First-principles data

AlFe3Er2 (space group R-3m)
functional: r2SCAN
volume: 16.9 Å³/atom

LiNbO3-type lithium tantalate
functional: G₀W₀@r²SCAN, before the exciton
calculated band gap by G0W0, before the exciton: 5.96 eV

Al3CuEr3Ge2 (space group P-62m)
functional: r2SCAN
phonon-limited resistivity at 300 K along the best direction in r2SCAN: 31.46 μΩ cm

Zn2Na2O3 (space group P21/c)
functional: HSE06
net moment: 0.00 μB/atom

TbS2 (space group P21/c), wavelength: 193
functional: HSE06 with independent particles, at long wavelengths
long-wave refractive index by independent particles on HSE06's bands: 2.80
long-wave birefringence by independent particles on HSE06's bands: 0.399

ZnCdMg6O8 (space group P4/mmm)
functional: evGW0
calculated band gap: 4.06 eV

BeCdSi2As4 (space group I-4)
functional: a fit to the RPA's screening (on r²SCAN's bands)
inverse range of the screening: 1.22 Å⁻¹

cobalt diarsenide (CoAs2) (space group P21/c)
functional: Boltzmann equation in r²SCAN+rVV10
share of the lattice thermal conductivity that is tunnelling between modes at 300 K by the Boltzmann equation in r2SCAN: 0.54 %
ratio of the best direction's lattice thermal conductivity to the worst's at 300 K by the Boltzmann equation in r2SCAN: 1.45
lattice thermal conductivity in its worst direction at 300 K by the Boltzmann equation in r2SCAN: 22.97 W/(m K)
mean width of the phonons, as a share of their frequency, at 300 K by the Boltzmann equation in r2SCAN: 0.27 %
mean lattice thermal conductivity at 300 K by the Boltzmann equation in r2SCAN: 29.74 W/(m K)
lab value: thermal conductivity 11.7 W/(m K) (polycrystal, 300 K, total thermal conductivity)

SnLa2O5 (space group Pnma)
functional: r2SCAN
bulk modulus: 124 GPa

Y3LiTe4 (space group R-3m)
functional: r²SCAN+rVV10, for the best-conducting or the mean polarisation
energy of the lowest plasmon for the best-conducting or the mean polarisation: 1.55 eV

RhBiSe (space group P213)
functional: r²SCAN+rVV10 with the gap of HSE06, with independent particles
film's extinction coefficient k at 193 nm: 1.84
film's refractive index n at 193 nm: 1.19

Hg5TeS4 (space group P3m1), (11-20)-oriented surface
functional: r²SCAN+rVV10
ionization energy: 5.15 eV

LiLaTe2 (space group R-3m)
functional: r2SCAN
bulk modulus: 31 GPa

NiNd2BaO5 (space group Immm)
functional: r²SCAN, with a whole hole
cross-section at the first peak of the O K edge with a whole hole: 1.187 Mb
first peak of the O K edge with a whole hole: 534.5 eV
first inflection of the O K edge with a whole hole: 530.1 eV
tallest peak of the O K edge with a whole hole: 534.5 eV

Nd3KTe4 (space group P63/mmc)
functional: r²SCAN+rVV10
density: 5.97 g/cm³
energy above competing phases: 5 meV/atom
states at Fermi level: 0.41 per eV per atom

Y5Ge4 (space group Cmce)
functional: r2SCAN
plasma energy in r2SCAN: 2.23 eV
resistivity at 300 K of a square wire 8 nm wide in r2SCAN: 98.4 μΩ cm
phonon-limited resistivity at 77 K by Ziman's formula in r2SCAN: 20.01 μΩ cm
Drude lifetime of the electrons at 300 K in r2SCAN: 9.0 fs
rise of the phonon-limited resistivity with temperature at 300 K in r2SCAN: 0.352 % per K
ratio of the highest to the lowest resistivity by direction: 14.37